First-principles data

[r2SCAN+rVV10] Sc4TiN5 (R-3m): surface energy weighted by Wulff facet area fractions = 1.60 J/m^2, area fraction of the dominant facet family in the Wulff shape = 100 %, particle flatness (Wulff model) = 1, elongation of the equilibrium morphology = 1, sphericity of the equilibrium crystal shape = 0.81, 5 nm particle formation energy = -2.049 eV atom⁻¹
[DFT-r2SCAN] L10 CoPt: volume per atom = 13 Å³/atom; vs experimental value: volume = 13.34 Å³/atom (diffraction)
[r2SCAN+rVV10] Zn2SeS (P-4m2): calculated density = 4.81 g/cm3, energy relative to the most stable decomposition products = 10 meV atom⁻¹, cohesive energy = 3.16 eV atom⁻¹
[DFT-HSE06] K2CoO2 (P2_1/c): theoretical band gap E_g = 3.6 eV
[the study of a defect (r2SCAN+rVV10, against HSE06's band edges)] BiSb7Te12 (C2/m), cobalt replacing antimony: defect formation energy E_f (E_F at midgap, most favorable chemical potentials) = 0.75 eV
[r2SCAN+U] Ba8Ca8CrMo7F56 (P1) (remark: the magnetic order is undecided): magnetization M = 0.3 μB/atom
[DFT-HSE06] ordered Cd0.75Zn0.25Se (P-43m): theoretical smallest valence-to-conduction band separation at the same k-point = 1.69 eV, theoretical energy gap including spin-orbit interaction = 1.56 eV
[DFT-r2SCAN] Ta3GaC2 (P6_3/mmc): formation energy per atom = -0.6 eV atom⁻¹
[r2SCAN+rVV10] Hg2CdTeSe2 (Cmc2_1): volume per atom = 31 Å³/atom
[r2SCAN+rVV10] In5Bi2Te (I4/mcm), (103) surface: surface formation energy = 0.5 J/m^2
[RPBE] Sc3SbTe3 (P2_1/m), (001) slab: RPBE adsorption energy of H = 0.72 eV, adsorption energy of OH calculated with the RPBE functional = -0.16 eV, E_ads(H) − E_ads(OH) (RPBE) = 0.87 eV
[BEEF-vdW, on RPBE's structures] PtGe2 (Pnnm), (101) surface: adsorption energy ΔE_ads of CO calculated with the BEEF-vdW functional = -0.87 eV
[DFT-HSE06] Cu2HgGeTe2S2 (Fmm2): theoretical smallest valence-to-conduction band separation at the same k-point = 0.55 eV
[DFT-r2SCAN] Hf3Zn3N (Fd-3m): magnetization M = 0.0 μB/atom
[r2SCAN+rVV10] Bi2W3O10(TeO3)2 (C2/c): calculated density = 7.88 g/cm3, energy relative to the most stable decomposition products = -9 meV atom⁻¹, cohesive energy = 5.38 eV atom⁻¹
[r2SCAN+rVV10] Sc2NiSi (P2_1/m), (100) slab, non-spin-polarized: surface formation energy = 1.3 J/m^2